Computed values

Task: estimate the PET-OMat-S (machine-learned potential) result for TaWMoC2 (R3m) (remark: without LO-TO splitting).
Answer: maximum zone-center phonon frequency (no LO-TO splitting) 637 cm-1

Task: estimate the PBEsol result for Pt2Si (I4/mmm) (+2.25% uniaxial strain along [100]).
Answer: V/N 15.4 Å3/atom
In experiments on unstrained Pt2Si (I4/mmm), the volume is 15.49 Å³/atom (diffraction).

Q: What does PBEsol give for rock-salt TaC (Fm-3m, cubic) (uniaxial [001] strain of +1.2%)?
A: The room-temperature resistivity is 15.8 μΩ·cm.
In the lab, unstrained TaC (NaCl type, Fm-3m) shows a resistivity of 30 μΩ cm.

Task: estimate the PET-OMat-S (machine-learned potential) result for H-phase Ti<sub>2</sub>CS.
Answer: V/N 12.5 Å3/atom
Measurements on it find a volume of 12.49 Å³/atom (diffraction).